First-principles data

Fr2NaFeCl6 (Fm-3m) was studied in r2SCAN+rVV10, where its maximum site-projected spin moment equals 4.073 μB.

Within DFT-r2SCAN, the (010) surface of LiNd2O3H (Immm) (7.3 Å film) is found to have a maximum site-projected spin moment of 2.897 μB.

Mg4VO5 (I4/m) was studied in rMS-RPBEl (remark: not the ground state), where its maximum site-projected spin moment equals 2.613 μB.

a TiVRhGa(110) slab (F-43m) (8.6 Å thick film) was studied in DFT-HSE06, where its maximum site-projected spin moment equals 2.532 μB.

Within DFT-PBEsol, a (10-10) film of Mn2AlO6 (about 8 Å thick (on the ordered crystal's own axes), with Cr for the outermost Mn) is found to have a maximum site-projected spin moment of 1.937 μB.

Within DFT-r2SCAN, a GdRuO4(001) slab (P21/c) (7.2 Å thick film) (remark: not the ground state) is found to have a maximum site-projected spin moment of 6.753 μB.

Within DFT-HSE06, a VNbO4(010) slab (Pbcn) (11.5 Å thick film) is found to have a maximum site-projected spin moment of 1.572 μB.

zircon-type SmCrO4 was studied in DFT-HSE06, where its maximum site-projected spin moment equals 4.911 μB.

Rhenium at the aluminum position (next to 1 N) in Al6C3N2 (R-3m) (1 in every 24 substituted) was studied in r2SCAN+D3(BJ) (remark: doubtful: the result may have an error that comes from the set-up or the analysis), where its maximum site-projected spin moment equals 0.042 μB.

When NaCoF3 (Pnma) is measured, the ordered moment is 2.89 μB (for Co, at 4 K, by neutron diffraction, on a powder). CaIrO3-type NaCoF3 was studied in DFT-r2SCAN, where its maximum site-projected spin moment equals 2.685 μB.

Within DFT-PBEsol, a MoGaO3(110) slab (C2/c) (13.4 Å thick film) (remark: not the ground state) is found to have a maximum site-projected spin moment of 1.812 μB.

A (100) surface slab of GdVO4 (thickness ≈ 7 Å, S substituted for the outermost O) was studied in DFT-r2SCAN, where its maximum site-projected spin moment equals 6.922 μB.

Zr3US4Se4 (Pm) was studied in HSE12s, where its maximum site-projected spin moment equals 1.862 μB.

Mn2InTaO6 (R3) was studied in WC, where its maximum site-projected spin moment equals 4.258 μB.

KBaVF6 (P3m1) was studied in mBJ, where its maximum site-projected spin moment equals 1.769 μB.

a FrVTe2(001) slab (C2/c) (11.3 Å thick film) was studied in HISS, where its maximum site-projected spin moment equals 2.282 μB.